DFT results

Formula  Symmetry  Method  net magnetization [μB per atom]  measured
hexagonal TaNi3B4  #176  DFT (PBE)  0.00  -
Li8Pb3  R-3m  DFT (PBE)  0.00  -
hexagonal SrNiSnH2  #194  r2SCAN meta-GGA  0.09  -
α-NaFeO2  -  DFT (PBE)  0.00  saturation moment per atom = 1.25 μB (in a saturating field, pulsed-field magnetization to 25 T)